With PET-OMat-S (machine-learned potential), we obtain for AgAlS2 [P3m1, #156] (+0.5% uniaxial deformation along [11-20]) (remark: doubtful: this method may have relaxed the cell to another structure than the given one) a volume per atom of 19.0 Å^3/atom. Measurements on unstrained AgAlS2 (P3m1) find a volume of 18.14 Å³/atom (diffraction).

With OFR2, we obtain for Fe5Si [P-62m, #189] (ε_biax = +0.5% in the (0001) plane) a D(E) averaged from about 0.2 eV below to about 0.2 eV above EF of 1.121 states/eV per atom, a spin polarization P close to the Fermi level of 31.54 %, a maximum site-projected spin moment of 1.220 Bohr magnetons, an E_strained − E_unstrained of 0.870 meV/atom and a mean biaxial stress (tension positive) of 2.797 GPa.

Calculations on Ti6IrGa2 [P-62m, #189] with MACE-MPA-0 (machine-learned potential) yield a lowest ω_opt(Γ) (< 0 if imaginary) of 71.43 cm⁻¹.

With rVV10, we obtain for PbSnS2 [Amm2] a volume per atom of 26.1 Å^3/atom.

With DFT-r2SCAN, we obtain for Cu2CdSnS2Se2 [P1, #1] (P1-type order, 67% pairs of dissimilar atoms) a volume per atom of 22.8 Å^3/atom.

Calculations on scheelite-type ZrSiO4 (pressure: 12 GPa) with DFT-HSE06 yield a volume per atom of 9.4 Å^3/atom. Experimentally, ZrSiO4 (I41/a) at ambient pressure has a volume of 10.09 Å³/atom (diffraction).

With DFT-r2SCAN, we obtain for Rh2Al3In3 [Pmc21, #26] (pressure: 4 GPa) a cell parameter a of 7.905 Å, a cell parameter along the b axis of 5.115 Å, a lattice constant c of 6.996 Å, a mass per unit volume of 7.410 g/cm3, a mean nearest-neighbor separation of 2.576 Å and a smallest first-neighbour distance of indium of 2.681 Å.

Calculations on Zr3PtNiAgAl3 [P-6, #174] with DFT-HSE06 yield a D(E) averaged from about 0.2 eV below to about 0.2 eV above EF of 0.409 states/eV per atom, a G_VRH of 62.03 GPa, a Hill-averaged Young's modulus of 162.3 GPa, a C11 of 209.1 GPa, a C12 of 101.3 GPa and a C13 of 117.5 GPa.

With PBEsol+SOC, we obtain for MnRu2PtNi4 [P4/mmm, #123] a D(E) averaged from about 0.2 eV below to about 0.2 eV above EF of 1.463 states/eV per atom, a maximum site-projected spin moment of 2.576 Bohr magnetons and a maximum absolute m_orb over all atomic sites of 0.043 Bohr magnetons.

With DFT-r2SCAN, we obtain for TiCr5Ga2 [P-4m2, #115] (+1.5% uniaxial deformation along [100]) (remark: doubtful) a mean nearest-neighbor separation of 2.313 Å.

With DFT-r2SCAN, we obtain for Y2SeO6 [I-42m] a volume per atom of 13.5 Å^3/atom.

With PET-OMat-S (machine-learned potential), we obtain for Fe7Ni [Cmmm] (+2.4% biaxial strain in the (001) plane) an E_strained − E_unstrained of 10.66 meV/atom and a mean biaxial stress (tension positive) of 5.963 GPa.

With DFT-r2SCAN, we obtain for V2MoO8 [Cmm2, #35] (+1.5% uniaxial deformation along [100]) (remark: doubtful) an effective mass of electrons of 0.93 mₑ.

With DFT-PBEsol, we obtain for LiNbO3-type ZnGeO3 a directional harmonic mean hole mass ⟨1/mh*⟩⁻¹ of 2.453 mₑ.

Calculations on NaAg2AlF6 [Fm-3m] with PBEsol+D3(BJ) yield a calculated Eg^dir of 2.508 eV.

Calculations on CsIO3 [R3m, #160] with PBEsol+D3(BJ) yield an effective mass of electrons of 0.54 mₑ.